First-principles data

1. Tl3AsSe3 (thallium arsenic selenide) (#160), neutral Se on the As site, 28 atoms/cell: r2SCAN calculated widest DOS gap near the Fermi level EF 0.592 eV, calculated HOMO-LUMO gap 0.000 eV; vs lab value: undoped Tl3AsSe3 (R3m): band gap 1.3 eV
2. Lu2Si2O7 (C2/m): DD-RSH-CAM calculated widest DOS gap near the Fermi level EF 8.677 eV, calculated HOMO-LUMO gap 8.677 eV; vs lab value: optical gap 7.15 eV (10 K, exciton peak in synchrotron VUV luminescence excitation)
3. Ge7Si (P21/m), As substituting for Si, 1 in 6: HSE06 calculated widest DOS gap near the Fermi level EF 0.323 eV, calculated HOMO-LUMO gap 0.000 eV
4. Ruddlesden–Popper Sr3Ti2O7 (#139), As at the O position (site 2 of 3), 1 of 14 replaced: HSE06 calculated widest DOS gap near the Fermi level EF 1.119 eV, calculated HOMO-LUMO gap 0.000 eV, total magnetization of the cell 1 μB, highest spin moment of any atom 0.408 μB; vs lab value: undoped Sr3Ti2O7 (I4/mmm): band gap 3.44 eV (powder, 295 K, diffuse reflectance)
5. Ag3PS4 (silver thiophosphate) (#31), Se at the S position (site 2 of 3), 1 of 16 replaced: HSE06 calculated widest DOS gap near the Fermi level EF 2.191 eV, calculated HOMO-LUMO gap 2.191 eV; vs lab value: undoped Ag3PS4 (Pmn21): band gap 2.43 eV (powder, diffuse reflectance)
6. MgCdZn4S6 (P3m1), neutral S vacancy (site 4 of 6), 36-atom cell: DD-r²SCANH calculated widest DOS gap near the Fermi level EF 2.904 eV, calculated HOMO-LUMO gap 2.904 eV
7. GaB4P5 (#44): vdW-DF3-opt2 calculated widest DOS gap near the Fermi level EF 0.346 eV, calculated HOMO-LUMO gap 0.346 eV
8. Cd5Hg2Se7 (#1), neutral Hg on the Cd site (site 3 of 5), 28 atoms/cell: HSE06 calculated widest DOS gap near the Fermi level EF 0.860 eV, calculated HOMO-LUMO gap 0.860 eV